Simulation summary

Formula & Symmetry & System & Functional & Remark & Result & lab value \\
\hline
monoclinic ordered Sn$_{1.5}$Ge$_{0.5}$SiN$_{4}$ & Pm & - & MACE-MPA-0 (machine-learned potential) & without LO-TO splitting & top zone-centre optical mode 829 1/cm & - \\
AlN & F-43m & - & B3PW91 & - & calculated bandgap 4.96 eV & band gap 5.34 eV (zincblende) \\
trigonal Ga$_{2}$Al$_{2}$N$_{3}$P & P3m1 & - & PET-OMat-S (machine-learned potential) & - & minimum optical phonon frequency ω$_{min}$ at the Γ point (imaginary modes negative) 84.36 1/cm & - \\
hexagonal ZrMn$_{6}$Sn$_{6}$ & P6/mmm & - & r2SCAN & - & calculated bandgap 0.00 eV & - \\
monoclinic ordered K$_{0.5}$Li$_{0.5}$HO & Pm & - & PBE & - & cell parameter a 4.247 Å; b-axis lattice constant 3.609 Å; cell parameter along the c axis 5.536 Å; density ρ 1.650 g cm⁻³; mean nearest-neighbour distance 1.409 Å; β angle of the conventional unit cell 108.3 degrees & - \\
hexagonal Mg$_{2}$MoB$_{6}$ & P6/mmm & - & PBE & - & heat of formation -0.24 eV atom⁻¹ & - \\
orthorhombic ordered SrHf$_{0.5}$Zr$_{0.5}$O$_{3}$ & Amm2 & at 4 GPa & PBE & - & calculated bandgap 3.59 eV & - \\
Mn2TiSnO6 & R3 & - & rigid-ion Morse (force field) & without LO-TO splitting & top zone-centre optical mode 817 1/cm & - \\
tetragonal ordered Ga$_{0.5}$Al$_{0.5}$N & P4/mmm & +0.8% biaxial strain in the (001) plane & PBEsol & - & calculated bandgap 1.00 eV & - \\
rhombohedral Ti$_{4}$C$_{3}$ & R3m & -2% uniaxial strain along [0001] & GFN1-xTB (tight binding) & - & mean atomic volume 11.0 A^3/atom & - \\
tetragonal LiReSbBi & I4/mmm & - & PBEsol & - & mean atomic volume 21.3 A^3/atom & - \\
PtSi & Pm-3m & - & PBE & doubtful: it includes the strain energy of another functional's geometry & heat of formation -0.19 eV atom⁻¹ & PtSi (Pnma): formation enthalpy -120 kJ/mol (298.15 K) \\